First-principles data

* ScZrRuPt (space group F-43m), +1% biaxial strain in the (001) plane: hybrid DFT (HSE06) volume 17 Å³/atom
* α-Ti (space group P63/mmc), +1.5% biaxial strain in the (10-10) plane: spline MEAM (force field) volume 18 Å³/atom; vs measured: unstrained Ti (P63/mmc): volume = 17.66 Å³/atom (diffraction)